Relaxed structures from a DFT study of interstitial Mo in Sb2Se3 (Pnma)

They can include metastable forms and reference structures, such as a clean host or a free molecule. Learned potentials proposed many of the starting structures, and made any amorphous part.

A periodic cell (MoSb24Se36, charge +1, atomic moments summing to 0.9 μB), relaxed in r2SCAN+rVV10 with forces of up to 0.14 eV/Å left:
61
Lattice="0 0 -11.609 0 -11.9659 0 -12.0115 0 0" pbc="T T T"
Sb -4.205 -8.909 -11.29
Sb -4.231 -1.054 -11.3
Sb -4.26 -4.977 -11.235
Se -10.499 -8.94 -11.022
Se -10.458 -5.031 -11.013
Se -10.511 -1.111 -11.02
Se -6.573 -8.994 -10.179
Se -6.594 -1 -10.182
Se -6.616 -4.983 -10.107
Sb -11.805 -6.98 -9.792
Sb -11.788 -3.061 -9.766
Sb -11.816 -11.012 -9.74
Se -3.166 -10.993 -9.645
Se -3.411 -6.985 -9.45
Se -3.418 -2.984 -9.459
Se -9.595 -10.987 -8.16
Se -9.698 -7.039 -8.068
Se -9.677 -2.968 -8.072
Sb -5.58 -6.958 -7.884
Sb -5.59 -2.966 -7.918
Sb -5.532 -10.956 -7.666
Se -0.944 -9.071 -7.523
Se -0.925 -0.927 -7.514
Se -0.782 -4.974 -7.23
Mo -2.804 -10.964 -7.118
Se -4.456 -4.959 -6.513
Sb -10.508 -9.074 -6.404
Se -4.327 -8.928 -6.365
Sb -10.484 -0.96 -6.393
Se -4.296 -1.034 -6.359
Sb -10.352 -5.028 -6.266
Sb -1.793 -3.02 -5.376
Se -7.517 -10.997 -5.26
Se -7.516 -7.055 -5.311
Sb -1.826 -6.924 -5.336
Se -7.549 -2.991 -5.308
Sb -1.927 -10.965 -4.688
Se -11.421 -7.013 -4.379
Se -11.412 -2.964 -4.357
Se -11.432 -10.981 -4.207
Sb -6.432 -5.018 -3.966
Sb -6.408 -9.002 -3.805
Sb -6.435 -1.043 -3.827
Se -2.531 -4.978 -3.548
Se -2.54 -8.849 -3.289
Se -2.555 -1.093 -3.282
Se -8.563 -8.972 -2.275
Se -8.559 -4.996 -2.323
Se -8.57 -1.003 -2.268
Sb -0.255 -4.965 -2.07
Sb -0.151 -8.893 -1.925
Sb -0.18 -1.03 -1.936
Se -5.368 -10.972 -1.576
Se -5.357 -6.969 -1.563
Se -5.376 -3.027 -1.555
Se -1.373 -10.916 -0.699
Se -1.504 -6.906 -0.685
Se -1.503 -3.032 -0.688
Sb -7.73 -6.992 -0.483
Sb -7.755 -2.994 -0.486
Sb -7.688 -10.968 -0.417

A periodic cell (MoSb24Se36), relaxed in r2SCAN+rVV10 with forces of up to 0.12 eV/Å left:
61
Lattice="0 0 -11.609 0 -11.9659 0 -12.0115 0 0" pbc="T T T"
Sb -4.308 -8.952 -11.241
Sb -4.563 -4.869 -11.08
Sb -4.477 -1.029 -11.136
Se -10.217 -0.802 -11.116
Se -10.361 -5.133 -11.045
Se -10.422 -9.031 -10.95
Mo -8.995 -2.991 -10.372
Se -6.744 -9.005 -10.239
Sb -11.728 -3.246 -9.951
Se -6.922 -1.07 -10.005
Se -6.958 -4.821 -9.875
Sb -11.584 -11.029 -9.61
Sb -11.592 -7.106 -9.552
Se -3.599 -11.01 -9.434
Se -3.638 -6.903 -9.433
Se -3.574 -2.964 -9.339
Se -9.469 -10.956 -7.96
Se -9.462 -7.046 -7.977
Se -9.292 -2.987 -7.845
Sb -5.688 -10.93 -7.698
Sb -5.72 -6.974 -7.693
Sb -5.77 -2.963 -7.749
Se -0.647 -8.964 -7.19
Se -0.632 -5.019 -7.224
Se -0.629 -0.995 -7.223
Se -4.394 -8.926 -6.47
Se -4.474 -4.986 -6.447
Se -4.438 -0.9 -6.427
Sb -10.264 -9.022 -6.164
Sb -10.255 -5.036 -6.198
Sb -10.248 -0.991 -6.197
Sb -1.732 -6.964 -5.352
Sb -1.723 -10.972 -5.31
Sb -1.698 -2.973 -5.349
Se -7.471 -10.941 -5.19
Se -7.483 -7.079 -5.209
Se -7.408 -3.041 -5.187
Se -11.34 -3.005 -4.293
Se -11.357 -10.96 -4.248
Se -11.396 -6.977 -4.21
Sb -6.23 -5.064 -3.928
Sb -6.19 -1.002 -3.906
Sb -6.289 -9.013 -3.766
Se -2.541 -8.964 -3.477
Se -2.518 -4.942 -3.497
Se -2.434 -1.026 -3.488
Se -8.626 -5.151 -2.603
Se -8.581 -0.896 -2.593
Se -8.561 -8.991 -2.299
Sb -0.302 -5.006 -2.084
Sb -0.222 -0.886 -1.975
Sb -0.396 -8.933 -1.923
Se -5.542 -2.999 -1.636
Se -5.357 -11.003 -1.544
Se -5.421 -6.969 -1.496
Sb -8.125 -3.052 -1.162
Se -1.474 -6.907 -0.552
Se -1.346 -2.94 -0.553
Sb -7.79 -11.068 -0.462
Se -1.467 -10.981 -0.537
Sb -7.813 -7.127 -0.494

A periodic cell (MoSb24Se36), relaxed in r2SCAN+rVV10 with forces of up to 0.14 eV/Å left:
61
Lattice="0 0 -11.609 0 -11.9659 0 -12.0115 0 0" pbc="T T T"
Sb -4.334 -8.936 -11.18
Sb -4.228 -4.953 -11.178
Sb -4.365 -0.977 -11.147
Se -10.463 -9.064 -10.993
Se -10.469 -5.016 -10.987
Se -10.462 -0.937 -10.981
Se -6.639 -4.963 -10.153
Se -6.704 -8.932 -10.109
Se -6.741 -0.98 -10.076
Sb -11.722 -7.004 -9.604
Sb -11.736 -3.028 -9.634
Se -3.527 -10.935 -9.364
Se -3.473 -6.938 -9.378
Se -3.462 -2.977 -9.377
Sb -11.899 -10.972 -8.895
Se -9.466 -7.053 -8.178
Se -9.487 -2.992 -8.183
Se -9.472 -10.994 -8.102
Sb -5.66 -10.898 -7.763
Sb -5.641 -6.924 -7.797
Sb -5.645 -2.931 -7.804
Se -0.601 -8.953 -7.367
Se -0.629 -5.017 -7.427
Se -0.612 -1.04 -7.388
Se -4.452 -0.936 -6.456
Se -4.445 -8.901 -6.44
Sb -10.253 -5.041 -6.387
Se -4.476 -4.923 -6.436
Sb -10.183 -8.971 -6.207
Sb -10.204 -1.119 -6.234
Se -7.536 -10.976 -5.215
Se -7.536 -7.015 -5.204
Sb -1.741 -6.943 -5.194
Se -7.543 -2.97 -5.218
Sb -1.77 -3.029 -5.188
Sb -1.761 -10.957 -5.108
Se -11.263 -6.977 -4.475
Se -11.279 -3.07 -4.506
Se -11.259 -10.989 -4.424
Sb -6.331 -1.004 -3.862
Sb -6.33 -8.99 -3.839
Sb -6.385 -4.997 -3.849
Se -2.448 -4.982 -3.488
Se -2.343 -8.948 -3.44
Se -2.329 -1.02 -3.431
Se -8.527 -8.959 -2.299
Se -8.559 -4.963 -2.286
Se -8.512 -0.98 -2.294
Sb -11.907 -8.942 -1.697
Sb -0.172 -4.975 -1.669
Sb -11.82 -1.028 -1.748
Se -5.369 -6.957 -1.565
Se -5.475 -10.937 -1.47
Se -5.37 -2.964 -1.547
Se -2.306 -11.09 -0.961
Se -1.508 -6.936 -0.593
Se -1.469 -2.986 -0.611
Sb -7.861 -10.954 -0.463
Sb -7.746 -6.971 -0.478
Sb -7.744 -2.992 -0.468
Mo -0.255 -11.021 -0.003

A periodic cell (MoSb24Se36, charge -1, atomic moments summing to 0.8 μB), relaxed in r2SCAN+rVV10 with forces of up to 0.11 eV/Å left:
61
Lattice="0 0 -11.609 0 -11.9659 0 -12.0115 0 0" pbc="T T T"
Sb -4.258 -8.913 -11.231
Sb -4.212 -4.887 -11.181
Sb -4.226 -0.902 -11.233
Se -10.525 -9.085 -10.918
Se -10.539 -5.037 -10.921
Se -10.468 -0.992 -10.944
Se -6.641 -8.96 -10.177
Se -6.692 -4.966 -10.168
Se -6.646 -0.98 -10.177
Sb -11.756 -11.068 -9.55
Sb -11.804 -7.007 -9.598
Sb -11.809 -3.081 -9.602
Se -3.445 -10.934 -9.411
Se -3.479 -6.955 -9.409
Se -3.54 -2.977 -9.356
Se -9.538 -10.972 -8.071
Se -9.568 -7.023 -8.109
Se -9.55 -3.01 -8.114
Sb -5.711 -6.879 -7.874
Sb -5.736 -2.954 -7.851
Sb -5.631 -10.937 -7.842
Se -0.701 -9.006 -7.27
Se -0.701 -4.96 -7.346
Se -0.628 -0.914 -7.12
Se -4.493 -8.841 -6.559
Se -4.516 -4.922 -6.484
Se -4.457 -1.003 -6.52
Sb -10.307 -8.94 -6.294
Sb -10.314 -4.934 -6.306
Sb -10.198 -1.018 -6.197
Sb -1.984 -10.81 -5.417
Se -7.371 -10.992 -5.309
Sb -1.701 -2.826 -5.275
Se -7.538 -7.019 -5.246
Sb -1.846 -6.918 -5.206
Se -7.565 -3.015 -5.21
Se -11.4 -6.936 -4.408
Se -11.298 -3.005 -4.351
Se -10.61 -10.996 -4.113
Sb -6.21 -8.969 -3.967
Sb -6.374 -5.011 -3.866
Sb -6.323 -1.035 -3.873
Se -2.659 -8.985 -3.48
Se -2.506 -4.941 -3.486
Se -2.361 -0.837 -3.432
Mo -0.66 -10.607 -3.031
Se -8.405 -8.98 -2.336
Se -8.56 -4.993 -2.295
Se -8.499 -1.02 -2.293
Sb -11.437 -8.411 -1.801
Sb -0.386 -5.005 -1.757
Sb -0.155 -0.996 -1.674
Se -5.333 -10.976 -1.553
Se -5.352 -6.975 -1.582
Se -5.34 -2.987 -1.57
Se -1.573 -11.075 -0.596
Se -1.483 -7.108 -0.633
Sb -7.734 -10.992 -0.518
Sb -7.73 -6.98 -0.518
Sb -7.696 -3.023 -0.46
Se -1.693 -3.302 -0.335

A periodic cell (MoSb24Se36, charge -1, atomic moments summing to 2.3 μB), relaxed in r2SCAN+rVV10 with forces of up to 0.12 eV/Å left:
61
Lattice="0 0 -11.609 0 -11.9659 0 -12.0115 0 0" pbc="T T T"
Sb -4.24 -4.943 -11.268
Sb -4.205 -0.913 -11.267
Sb -4.254 -8.917 -11.249
Se -10.582 -5.012 -10.951
Se -10.531 -9.061 -10.884
Se -10.396 -0.972 -10.844
Se -6.642 -8.971 -10.198
Se -6.642 -4.964 -10.245
Se -6.644 -0.996 -10.19
Sb -11.779 -11.011 -9.463
Sb -11.758 -6.981 -9.498
Sb -11.739 -3.069 -9.485
Se -3.499 -10.94 -9.422
Se -3.496 -6.946 -9.443
Se -3.476 -2.992 -9.438
Se -9.514 -6.966 -8.12
Se -9.516 -2.984 -8.085
Se -9.528 -10.985 -8.024
Sb -5.695 -10.937 -7.887
Sb -5.706 -6.889 -7.867
Sb -5.665 -2.962 -7.908
Se -0.671 -4.945 -7.366
Se -0.653 -9.006 -7.241
Se -0.648 -0.928 -7.123
Se -4.505 -8.868 -6.589
Se -4.484 -0.996 -6.552
Se -4.475 -4.939 -6.513
Sb -10.283 -4.968 -6.325
Sb -10.273 -8.999 -6.196
Sb -10.266 -0.973 -6.091
Se -7.405 -10.995 -5.292
Sb -2.088 -10.856 -5.318
Se -7.532 -7.014 -5.258
Se -7.549 -3.021 -5.254
Sb -1.842 -6.968 -5.211
Sb -1.737 -2.824 -5.242
Se -11.401 -6.955 -4.387
Se -11.335 -3.01 -4.319
Se -10.755 -10.951 -4.179
Sb -6.222 -8.979 -3.966
Sb -6.363 -5.003 -3.899
Sb -6.291 -1.05 -3.932
Se -2.697 -8.97 -3.459
Se -2.511 -4.96 -3.503
Se -2.497 -0.844 -3.464
Mo -0.818 -10.725 -2.871
Se -8.431 -8.982 -2.359
Se -8.552 -4.995 -2.333
Se -8.495 -1.005 -2.332
Sb -0.342 -4.977 -1.811
Sb -11.515 -8.456 -1.737
Se -5.328 -10.97 -1.584
Se -5.38 -6.973 -1.586
Se -5.354 -2.983 -1.61
Sb -11.856 -1.089 -1.543
Sb -7.776 -6.989 -0.551
Se -1.503 -7.018 -0.632
Se -1.562 -2.977 -0.613
Sb -7.715 -10.992 -0.522
Sb -7.717 -2.99 -0.512
Se -1.548 -11.23 -0.42

A periodic cell (MoSb48Se72, charge -1, atomic moments summing to 0.9 μB), relaxed in r2SCAN+rVV10:
121
Lattice="0 11.9659 11.609 0 11.9659 -11.609 -12.0115 0 11.609" pbc="T T T"
Se -0.671 10.964 -7.281
Se -0.671 14.973 -7.28
Sb -1.756 8.948 -5.34
Sb -1.754 12.975 -5.336
Sb -6.315 11.018 -3.718
Se -2.507 10.947 -3.552
Se -2.513 6.96 -3.534
Se -2.5 14.999 -3.548
Sb -0.324 6.948 -1.96
Sb -0.321 10.928 -2.005
Sb -0.315 15.004 -1.998
Sb -0.313 18.979 -1.98
Sb -0.369 2.983 -1.935
Se -5.209 12.955 -1.887
Se -5.354 9.101 -1.388
Se -5.365 16.819 -1.401
Se -1.531 8.944 -0.653
Se -1.521 17 -0.651
Se -1.563 4.995 -0.609
Sb -8.52 12.954 -0.595
Se -1.491 12.975 -0.645
Se -1.558 20.945 -0.616
Sb -7.737 8.987 -0.356
Sb -3.91 11.132 0.321
Sb -3.935 14.804 0.285
Sb -4.28 7.06 0.454
Sb -4.281 18.871 0.46
Mo -6.059 12.947 0.56
Se -10.586 10.936 0.692
Se -6.674 7.016 1.497
Se -6.956 10.982 1.735
Se -6.955 14.94 1.694
Sb -11.762 12.976 2.032
Se -3.569 9.106 2.21
Se -3.579 16.818 2.199
Se -3.509 5.04 2.267
Se -3.463 12.974 2.331
Se -3.519 20.885 2.262
Se -9.553 8.95 3.567
Se -9.548 12.972 3.567
Se -9.547 16.985 3.566
Sb -5.721 9.066 3.785
Sb -5.719 16.888 3.8
Sb -5.657 5.024 3.92
Sb -5.673 20.927 3.906
Sb -5.72 12.986 4.021
Se -0.633 10.993 4.316
Se -0.637 14.947 4.321
Se -0.661 7.042 4.351
Se -0.661 18.905 4.36
Se -4.433 3.005 5.183
Se -4.463 7.036 5.175
Se -4.478 10.959 5.235
Se -4.472 15.003 5.247
Se -4.475 18.904 5.168
Se -4.448 22.928 5.186
Sb -10.287 14.977 5.35
Sb -10.268 6.942 5.39
Sb -10.29 10.957 5.353
Sb -10.266 18.988 5.396
Sb -1.761 5.033 6.268
Sb -1.752 8.987 6.257
Sb -1.749 12.971 6.287
Sb -1.752 16.954 6.264
Se -7.475 0.983 6.436
Se -7.559 5.031 6.389
Se -7.572 20.876 6.387
Se -7.58 8.972 6.475
Se -7.533 12.959 6.473
Se -7.578 16.947 6.478
Se -11.375 4.956 7.311
Se -11.373 8.951 7.301
Se -11.38 12.972 7.309
Se -11.378 16.993 7.298
Sb -6.382 6.951 7.727
Sb -6.381 18.961 7.734
Sb -6.305 2.91 7.903
Sb -6.365 10.932 7.86
Sb -6.366 14.974 7.862
Se -2.512 7.017 8.074
Se -2.531 10.989 8.09
Se -2.533 14.949 8.092
Se -8.583 3.021 9.278
Se -8.587 22.891 9.278
Se -8.517 6.937 9.381
Se -8.546 10.982 9.389
Se -8.543 14.949 9.397
Se -8.511 18.984 9.394
Sb -0.37 10.981 9.674
Se -5.382 8.964 10.14
Se -5.377 12.963 10.148
Se -5.372 16.967 10.147
Se -1.573 12.972 11.021
Sb -7.776 8.94 11.155
Sb -7.74 12.953 11.241
Sb -7.761 16.958 11.172
Sb -7.745 4.944 11.257
Sb -4.284 10.935 12.082
Sb -4.276 14.991 12.095
Se -10.497 10.973 12.244
Se -10.491 14.961 12.245
Se -10.591 3.035 12.29
Se -10.502 6.981 12.258
Se -10.49 18.953 12.256
Se -6.685 6.937 13.093
Se -6.666 10.953 13.131
Se -6.663 14.969 13.132
Sb -11.75 5.048 13.633
Sb -11.676 8.994 13.613
Sb -11.667 12.973 13.623
Sb -11.667 16.954 13.607
Sb -11.753 20.897 13.628
Se -3.481 12.958 13.875
Se -9.503 8.985 15.161
Se -9.486 12.969 15.171
Se -9.496 16.943 15.161
Sb -5.638 12.975 15.459
Sb -10.265 10.978 16.983
Sb -10.271 14.961 16.989
Se -11.377 9.015 18.919
Se -11.369 12.967 18.918

A periodic cell (MoSb48Se72, charge -1, atomic moments summing to 0.9 μB), relaxed in r2SCAN+rVV10:
121
Lattice="0 11.9659 11.609 0 11.9659 -11.609 -12.0115 0 11.609" pbc="T T T"
Se -0.65 10.929 -7.263
Se -0.656 14.952 -7.28
Sb -1.746 8.936 -5.325
Sb -1.745 12.949 -5.343
Sb -6.278 10.927 -3.759
Se -2.53 6.984 -3.479
Se -2.507 10.94 -3.532
Se -2.501 14.94 -3.518
Se -8.468 10.924 -2.194
Sb -0.326 14.875 -1.956
Sb -0.345 10.94 -1.949
Sb -0.358 7.011 -1.799
Sb -0.404 18.848 -1.799
Se -5.355 16.949 -1.457
Se -5.325 8.936 -1.438
Se -5.325 12.934 -1.436
Se -1.525 4.982 -0.613
Se -1.521 12.917 -0.59
Se -1.566 9.026 -0.547
Se -1.521 16.793 -0.546
Sb -7.71 8.927 -0.406
Sb -7.715 12.924 -0.407
Se -1.661 20.478 -0.241
Sb -4.231 6.973 0.499
Sb -4.239 10.967 0.515
Sb -4.263 14.992 0.512
Sb -4.236 19.016 0.518
Se -10.472 10.959 0.687
Se -6.619 6.931 1.527
Se -6.63 10.934 1.547
Se -6.647 14.954 1.553
Sb -11.737 12.885 2.082
Se -3.446 4.968 2.295
Se -3.483 8.952 2.318
Se -3.467 12.966 2.306
Se -3.497 16.971 2.32
Se -3.525 20.938 2.337
Se -9.468 8.97 3.561
Se -9.52 12.946 3.573
Se -9.516 16.945 3.583
Sb -5.664 12.956 3.847
Sb -5.73 16.994 3.807
Sb -5.614 5.003 3.867
Sb -5.668 8.956 3.883
Sb -5.716 20.942 3.851
Se -0.644 18.926 4.275
Se -0.636 7.01 4.363
Se -0.665 14.921 4.414
Se -0.577 11.061 4.532
Se -4.424 2.996 5.21
Se -4.443 6.978 5.237
Se -4.457 10.937 5.196
Se -4.55 15.018 5.157
Se -4.53 18.955 5.212
Se -4.456 22.903 5.207
Sb -10.271 7.009 5.338
Sb -10.263 10.931 5.38
Sb -10.29 14.964 5.399
Sb -10.258 18.987 5.417
Sb -1.74 5.053 6.341
Sb -1.952 13.127 6.283
Sb -1.663 9.151 6.379
Se -7.539 12.94 6.431
Sb -1.843 16.917 6.412
Se -7.366 0.975 6.456
Se -7.503 4.944 6.484
Se -7.537 8.942 6.48
Se -7.577 16.942 6.46
Se -7.536 20.931 6.501
Se -11.411 5.038 7.266
Se -11.359 8.948 7.291
Se -11.375 12.932 7.305
Se -11.354 16.933 7.321
Sb -6.217 2.995 7.815
Sb -6.361 10.946 7.82
Sb -6.364 14.944 7.779
Sb -6.357 18.915 7.813
Sb -6.349 6.956 7.864
Se -2.495 7.002 8.143
Se -2.415 11.116 8.211
Se -2.666 14.958 8.199
Mo -0.65 13.368 8.679
Se -8.403 2.975 9.401
Se -8.531 6.967 9.402
Se -8.524 10.968 9.389
Se -8.523 14.938 9.383
Se -8.521 18.919 9.409
Sb -11.46 3.634 9.892
Sb -0.242 10.962 9.959
Se -5.351 8.98 10.129
Se -5.347 16.929 10.148
Se -5.341 12.952 10.163
Se -1.599 12.878 11.077
Sb -7.735 5.005 11.203
Sb -7.713 8.965 11.242
Sb -7.743 12.938 11.199
Sb -7.729 16.905 11.199
Sb -4.235 11.024 12.071
Sb -4.24 14.956 12.078
Se -10.547 7.004 12.295
Se -10.436 10.956 12.297
Se -10.433 14.901 12.272
Se -10.427 18.864 12.343
Se -10.495 2.948 12.377
Se -6.648 10.976 13.12
Se -6.623 14.945 13.138
Se -6.715 7.019 13.157
Sb -11.66 16.888 13.618
Sb -11.733 20.826 13.638
Sb -11.73 5.039 13.729
Sb -11.636 9.013 13.712
Sb -11.592 12.947 13.665
Se -3.47 12.956 13.904
Se -9.471 8.949 15.215
Se -9.476 16.908 15.187
Se -9.457 12.975 15.258
Sb -5.638 12.958 15.497
Sb -10.271 15.003 17.004
Sb -10.189 10.994 17.159
Se -11.282 8.984 18.982
Se -10.616 12.975 19.176

A periodic cell (MoSb24Se36, charge -2, atomic moments summing to 1.7 μB), relaxed in r2SCAN+rVV10 with forces of up to 0.16 eV/Å left:
61
Lattice="0 0 -11.609 0 -11.9659 0 -12.0115 0 0" pbc="T T T"
Sb -4.358 -4.944 -11.242
Sb -4.263 -8.925 -11.084
Mo -6.209 -2.373 -11.101
Se -10.424 -8.969 -10.952
Se -10.52 -5.054 -10.891
Se -10.552 -0.999 -10.905
Se -6.721 -4.849 -10.175
Se -6.637 -9.028 -10.1
Sb -11.72 -10.904 -9.584
Sb -11.742 -7.066 -9.628
Sb -11.778 -3.03 -9.589
Se -3.832 -2.82 -9.643
Se -3.518 -11.089 -9.534
Se -3.418 -6.963 -9.394
Se -7.175 -1.159 -9.082
Se -9.577 -10.879 -8.004
Se -9.564 -6.992 -8.026
Se -9.621 -3.057 -8.016
Sb -5.639 -11.026 -7.876
Sb -5.538 -6.997 -7.683
Sb -5.762 -3.013 -7.598
Se -0.656 -0.961 -7.288
Se -0.673 -8.947 -7.178
Se -0.697 -4.983 -7.244
Se -4.356 -8.95 -6.416
Se -4.429 -1.011 -6.411
Se -4.309 -5.088 -6.308
Sb -10.278 -0.977 -6.253
Sb -10.272 -8.929 -6.166
Sb -10.31 -5.032 -6.224
Se -7.543 -11.005 -5.287
Sb -1.744 -10.873 -5.291
Se -7.535 -6.963 -5.281
Sb -1.775 -6.929 -5.307
Sb -1.728 -2.954 -5.302
Se -7.523 -3.07 -5.236
Se -11.357 -10.966 -4.276
Se -11.365 -6.959 -4.257
Se -11.341 -2.955 -4.296
Sb -6.477 -8.994 -3.868
Sb -6.3 -1.04 -3.86
Sb -6.287 -5.026 -3.822
Se -2.44 -8.938 -3.465
Se -2.425 -4.938 -3.48
Se -2.438 -0.957 -3.505
Se -8.669 -0.976 -2.502
Se -8.56 -5.062 -2.363
Se -8.595 -9.033 -2.299
Sb -0.191 -8.867 -1.974
Sb -0.214 -4.93 -1.944
Sb -0.262 -0.935 -1.944
Se -5.297 -10.944 -1.812
Se -5.199 -2.965 -1.828
Se -5.396 -7.03 -1.576
Sb -8.647 -2.965 -0.694
Se -1.388 -10.839 -0.634
Sb -7.796 -7.196 -0.577
Se -1.464 -6.917 -0.623
Se -1.462 -2.962 -0.611
Sb -7.332 -11.857 -0.32
Sb -4.053 -0.835 -0.146

A periodic cell (MoSb48Se72, charge -2, atomic moments summing to 1.7 μB), relaxed in r2SCAN+rVV10:
121
Lattice="0 11.9659 11.609 0 11.9659 -11.609 -12.0115 0 11.609" pbc="T T T"
Se -0.704 11.058 -7.1
Mo -0.241 13.577 -6.29
Sb -1.34 16.074 -5.479
Sb -1.748 8.985 -5.24
Sb -2.674 13.053 -5.051
Sb -6.28 10.96 -3.842
Se -2.501 6.933 -3.47
Se -2.516 10.936 -3.379
Se -2.628 15.033 -3.262
Se -8.47 10.982 -2.311
Sb -0.346 2.979 -2.013
Sb -0.241 10.981 -1.964
Sb -0.469 18.941 -1.997
Sb -0.311 6.938 -1.866
Sb -0.264 14.882 -1.926
Se -5.307 9.021 -1.518
Se -5.32 12.965 -1.494
Se -5.375 16.906 -1.504
Se -1.512 4.903 -0.569
Se -1.489 8.922 -0.565
Se -1.531 20.997 -0.552
Sb -7.727 9.017 -0.481
Se -1.462 12.919 -0.542
Sb -7.719 12.96 -0.47
Se -1.531 16.999 -0.543
Sb -4.239 7.031 0.426
Se -10.31 10.765 0.448
Sb -4.242 10.973 0.44
Sb -4.27 18.906 0.409
Sb -4.246 14.943 0.475
Se -6.638 7.035 1.461
Se -6.632 10.977 1.475
Se -6.644 14.943 1.5
Sb -11.792 12.903 1.787
Se -3.526 5.049 2.221
Se -3.523 20.892 2.235
Se -3.472 8.985 2.26
Se -3.48 12.956 2.281
Se -3.484 16.943 2.268
Se -1.14 2.795 3.242
Se -9.475 8.993 3.597
Se -9.498 16.771 3.71
Sb -5.698 5.065 3.778
Sb -5.644 8.98 3.835
Se -9.888 13.051 3.818
Sb -5.689 20.874 3.82
Sb -5.659 12.954 3.86
Sb -5.636 16.943 3.862
Se -0.588 6.845 4.256
Se -0.606 10.952 4.272
Se -0.619 14.959 4.336
Se -0.652 18.99 4.392
Se -4.536 3.022 5.117
Se -4.489 22.878 5.129
Se -4.458 7.001 5.161
Se -4.446 10.965 5.189
Se -4.445 14.942 5.194
Se -4.418 18.945 5.178
Sb -10.241 18.933 5.306
Sb -10.262 6.98 5.376
Sb -10.274 10.906 5.421
Sb -10.075 15.093 5.937
Sb -1.706 12.851 6.209
Sb -1.771 8.735 6.324
Sb -1.719 16.95 6.286
Se -7.51 0.968 6.404
Se -7.518 4.97 6.418
Se -7.479 20.922 6.438
Se -7.508 8.948 6.455
Se -7.475 12.917 6.464
Se -7.42 16.989 6.487
Se -11.346 4.96 7.33
Se -11.383 8.942 7.415
Se -11.267 16.987 7.545
Se -11.229 12.984 7.649
Sb -6.345 2.969 7.761
Sb -6.319 6.954 7.805
Sb -6.3 10.922 7.818
Sb -6.294 14.929 7.828
Sb -6.246 18.967 7.824
Se -2.494 10.897 8.034
Se -2.498 14.9 8.047
Se -2.565 6.919 8.068
Se -8.515 2.961 9.319
Se -8.517 6.933 9.329
Se -8.468 18.948 9.336
Se -8.502 10.93 9.362
Se -8.481 14.967 9.381
Sb -0.311 10.905 9.617
Se -5.396 8.887 10.107
Se -5.366 12.944 10.124
Se -5.322 16.945 10.127
Se -1.523 12.931 10.957
Sb -7.752 4.965 11.158
Sb -7.801 8.898 11.178
Sb -7.757 12.913 11.162
Sb -7.719 16.971 11.154
Sb -4.314 10.893 12.047
Sb -4.257 14.959 12.079
Se -10.414 2.856 12.235
Se -10.366 7.025 12.195
Se -10.425 10.968 12.295
Se -10.44 14.977 12.287
Se -10.428 18.931 12.262
Se -6.67 6.915 13.063
Se -6.702 10.903 13.09
Se -6.642 14.947 13.121
Sb -11.588 20.968 13.472
Sb -11.615 8.87 13.57
Sb -11.67 16.963 13.582
Sb -11.61 4.832 13.703
Sb -11.637 12.922 13.652
Se -3.563 12.846 13.823
Se -9.437 8.929 15.166
Se -9.447 12.963 15.193
Se -9.496 16.974 15.198
Sb -5.718 12.931 15.405
Sb -10.267 10.946 16.976
Sb -10.252 14.955 16.997
Se -11.36 8.929 18.887
Se -11.344 12.922 18.892

A periodic cell (MoSb24Se36), relaxed in r2SCAN+rVV10 with forces of up to 0.12 eV/Å left:
61
Lattice="0 0 -11.609 0 -11.9659 0 -12.0115 0 0" pbc="T T T"
Sb -4.253 -8.919 -11.224
Sb -4.233 -4.895 -11.166
Sb -4.241 -0.916 -11.225
Se -10.519 -9.065 -10.944
Se -10.516 -5.006 -10.861
Se -10.495 -1.007 -10.942
Se -6.633 -8.956 -10.17
Se -6.704 -4.975 -10.163
Se -6.648 -0.98 -10.167
Sb -11.767 -11.05 -9.591
Sb -11.81 -6.998 -9.616
Sb -11.879 -3.072 -9.644
Se -3.439 -10.937 -9.413
Se -3.467 -6.952 -9.405
Se -3.539 -2.978 -9.347
Se -9.549 -10.968 -8.109
Se -9.577 -7.029 -8.106
Se -9.566 -2.975 -8.11
Sb -5.689 -6.881 -7.866
Sb -5.623 -10.933 -7.841
Sb -5.719 -2.946 -7.815
Se -0.718 -8.984 -7.26
Se -0.716 -4.963 -7.33
Se -0.672 -0.914 -7.153
Se -4.482 -8.844 -6.545
Se -4.508 -4.923 -6.461
Se -4.449 -0.991 -6.504
Sb -10.304 -8.925 -6.329
Sb -10.334 -4.953 -6.262
Sb -10.226 -1.098 -6.322
Sb -1.955 -10.787 -5.411
Se -7.377 -10.99 -5.315
Se -7.542 -7.02 -5.258
Sb -1.83 -6.907 -5.251
Sb -1.718 -2.822 -5.303
Se -7.564 -3.002 -5.209
Se -11.386 -6.926 -4.422
Se -11.311 -2.99 -4.38
Sb -6.223 -8.971 -3.984
Se -10.554 -10.994 -3.948
Sb -6.398 -5.011 -3.858
Sb -6.323 -1.026 -3.864
Se -2.581 -9.006 -3.462
Se -2.501 -4.934 -3.493
Se -2.36 -0.828 -3.426
Mo -0.599 -10.655 -3.04
Se -8.402 -8.985 -2.334
Se -8.572 -4.991 -2.284
Se -8.494 -1.023 -2.279
Sb -11.461 -8.404 -1.814
Sb -0.394 -5.002 -1.795
Sb -0.179 -1.05 -1.668
Se -5.346 -6.962 -1.574
Se -5.341 -2.992 -1.569
Se -5.331 -10.975 -1.543
Se -1.549 -11.083 -0.614
Se -1.482 -7.098 -0.644
Sb -7.724 -10.991 -0.502
Sb -7.716 -6.979 -0.508
Sb -7.694 -3.026 -0.46
Se -1.692 -3.318 -0.326
